Simulation summary

We ran HSE06 on HgPbBaO2I2 in Cm, No. 8 and found that its volume per atom is 28 Å³/atom. We ran MACE-MPA-0 (machine-learned potential) on LaAg2BiS4 in P2/m and found that its volume per atom is 23 Å³/atom. We ran PBEsol on SbInO3 in Pnma, No. 62 and found that its volume per atom is 13 Å³/atom. When AlPbSb in P-3m1 is calculated with MACE-MPA-0 (machine-learned potential) (remark: doubtful: it relaxed to a cell whose proportions differ from the given one's by over 8%), the volume per atom is 34 Å³/atom. We ran PBEsol on Ge3SnS3Te in Amm2, No. 38 (remark: doubtful: it relaxed to a cell whose proportions differ from the given one's by over 8%) and found that its volume per atom is 23 Å³/atom. When FeNa2H4 in Fmmm, No. 69 (spin spiral, turn angle 120°) is calculated with r2SCAN (remark: doubtful), the volume per atom is 10 Å³/atom. When Fe4Pt6CoNi in P4/mmm (at 4 GPa) is calculated with PBEsol, the volume per atom is 13 Å³/atom. When In3Cu3Pd4Ni2 in P3m1, No. 156 (at 6 GPa) is calculated with r2SCAN, the volume per atom is 14 Å³/atom. When CdCaPH in R-3m, No. 166 is calculated with PBEsol, the volume per atom is 18 Å³/atom. We ran mBEEF on HfMn2TeO8 in Cmmm, No. 65 (ferromagnetic configuration) and found that its volume per atom is 11 Å³/atom. We ran r2SCAN+rVV10 on Mo2W2SeTe7 in P3m1, No. 156 (+2% axial strain in the [1-100] direction) and found that its volume per atom is 25 Å³/atom. We ran MACE-MPA-0 (machine-learned potential) on V3Mo2Cr4 in P-3m1 (at 10 GPa) and found that its volume per atom is 13 Å³/atom. When In3GaP4O16 in C2 is calculated with HSE06, the volume per atom is 9 Å³/atom. We ran r2SCAN on CuSr2N2O8 in C2/m, No. 12 and found that its volume per atom is 13 Å³/atom. We ran PBEsol on MnNi2Sb in P4/mmm (remark: doubtful: it relaxed to a cell whose proportions differ from the given one's by over 8%) and found that its volume per atom is 13 Å³/atom. In experiments on MnNi2Sb (Fm-3m), the volume is 13.50 Å³/atom (diffraction). When InAu2Pd in P3m1, No. 156 is calculated with MACE-MPA-0 (machine-learned potential), the volume per atom is 19 Å³/atom.